{"compound": "Nb₄AgNaBr₄F₂₄", "space_group": "P-1", "method": "rev-vdW-DF2", "calculated VBM–CBM gap [eV]": 0.26}
{"compound": "Bi2O3", "space_group": "Pmn21", "method": "G0W0 with spin-orbit coupling", "calculated VBM–CBM gap [eV]": 3.86, "lab value": "Bi2O3 (P21/c): band gap 2.9 eV"}
{"compound": "rhombohedral NaN₃", "method": "DD-r2SCANH", "calculated VBM–CBM gap [eV]": 7.81}
{"compound": "MoPO4", "space_group": "Cmcm", "method": "hybrid DFT (HSE06)", "calculated VBM–CBM gap [eV]": 3.24}
{"compound": "BaRb₂Te₂O₈", "space_group": "R-3m", "method": "hybrid DFT (HSE06)", "calculated VBM–CBM gap [eV]": 4.73}
{"compound": "Hf3O7", "space_group": "C2/m", "method": "r2SCAN+rVV10", "calculated VBM–CBM gap [eV]": 2.42}
{"compound": "TiGeO₄", "space_group": "Cmcm", "method": "hybrid DFT (HSE06)", "calculated VBM–CBM gap [eV]": 3.11}
{"compound": "Th₄In₂Fe₂GePO₁₀", "space_group": "P4mm", "method": "r2SCANh", "calculated VBM–CBM gap [eV]": 0.00}
{"compound": "MoLa₂O₆", "space_group": "Pm", "system": "without spin polarization", "method": "DFT (r2SCAN)", "calculated VBM–CBM gap [eV]": 0.93, "lab value": "MoLa2O6 (I-42m): band gap 3.65 eV (powder, absorption edge from reflection spectrum)"}
{"compound": "Al₃NTe₃", "space_group": "P-3m1", "method": "r2SCAN+rVV10", "calculated VBM–CBM gap [eV]": 0.59}
{"compound": "V₂SiO₆", "space_group": "P4₂/mnm", "method": "hybrid DFT (HSE06)", "calculated VBM–CBM gap [eV]": 2.62}
{"compound": "Au₄Cu₂La", "space_group": "P4₂/ncm", "method": "DFT (r2SCAN)", "calculated VBM–CBM gap [eV]": 0.00}